DFT results

Zr4Cd (I4/mmm) | r2SCAN+SOC | formation energy per atom: -0.1 eV per atom
GeSn4S5 (R-3m) | DFT-LDA (remark: doubtful: it includes the strain energy of another functional's geometry) | formation energy per atom: -0.5 eV per atom
Ge3Se4O2 (P1) | SCAN (remark: doubtful: it includes the strain energy of another functional's geometry) | formation energy per atom: -0.6 eV per atom
ZrNb2C2 (R-3m) | DFT-LDA (remark: doubtful: it includes the strain energy of another functional's geometry) | formation energy per atom: -0.7 eV per atom
TaPd2P2 (P-3m1) | r2SCAN meta-GGA | formation energy per atom: -0.5 eV per atom
Rb2Li2TeSe (Imma) | r2SCAN meta-GGA | formation energy per atom: -1.3 eV per atom
In5As4Sb (I-4m2) | r2SCAN meta-GGA | formation energy per atom: -0.3 eV per atom
CaNbO3 (Imma) | HSE06 hybrid DFT (remark: doubtful: it includes the strain energy of another functional's geometry) | formation energy per atom: -2.8 eV per atom
Mg3AgAl3Ge2 (P-62m) | WC (remark: doubtful: it includes the strain energy of another functional's geometry) | formation energy per atom: -0.2 eV per atom
Ca2GeTe2F2 (P-4m2) | GGA-PBEsol | formation energy per atom: -2.1 eV per atom
NiSi (P6_3/mmc) | BEEF-vdW | formation energy per atom: 0.0 eV per atom [experiment: NiSi (Pnma): formation enthalpy = -86.3 kJ/mol]
Zr5TiO3 (P31m) | GGA-PBEsol | formation energy per atom: -1.8 eV per atom
AlSe (Pnnm) | PET-OMat-S (machine-learned potential) | formation energy per atom: -0.6 eV per atom
Li3Te2 (P4mm) | r2SCAN meta-GGA | formation energy per atom: -0.9 eV per atom
Bi2SSe2 (R-3m) | r2SCAN+D3(BJ) | formation energy per atom: -0.5 eV per atom
CsMgZn3As3 (Pmm2) | r2SCAN meta-GGA | formation energy per atom: -0.5 eV per atom
NbTaWMo (Pmmm) | r2SCAN meta-GGA | formation energy per atom: -0.1 eV per atom
Ga3Al3N2Sb4 (P3m1) | LAK (remark: doubtful: it includes the strain energy of another functional's geometry) | formation energy per atom: 0.1 eV per atom
SrMgCu2Si2 (P-3m1) | r2SCAN+SOC | formation energy per atom: -0.3 eV per atom
InB4NAs4 (R3m) | GGA-PBEsol | formation energy per atom: -0.1 eV per atom
SrSe4 (Cmmm) | MACE-MPA-0 (machine-learned potential) | formation energy per atom: -0.7 eV per atom
Ti3TaGa2N2 (P3m1) | SG4 | formation energy per atom: -1.2 eV per atom
LiCo6P4 (P-6m2) | GGA-PBEsol | formation energy per atom: -0.7 eV per atom
CaLa2Ga (P4mm) | r2SCAN meta-GGA | formation energy per atom: -0.3 eV per atom
BaSrGa2Sn2 (P4mm) | SevenNet-0 (machine-learned potential) | formation energy per atom: -0.5 eV per atom
ScPt2In (P4/mmm) | PET-MAD-S 1.6 (machine-learned potential) | formation energy per atom: -1.0 eV per atom
BaLaAuTe3 (Cmcm) | HSE06 hybrid DFT | formation energy per atom: -1.5 eV per atom
Ta3Ru (Pm-3n) | GGA-PBEsol | formation energy per atom: -0.3 eV per atom
K3PbSe3 (C2/m) | PET-MAD-S 1.6 (machine-learned potential) | formation energy per atom: -1.1 eV per atom
Ba2CaSe3 (P-3m1) | DFT-LDA | formation energy per atom: -2.0 eV per atom
Mg2Rh6C (Fm-3m) | GGA-PBEsol | formation energy per atom: -0.3 eV per atom
BaSnSeO6 (P312) | GGA-PBEsol | formation energy per atom: -1.6 eV per atom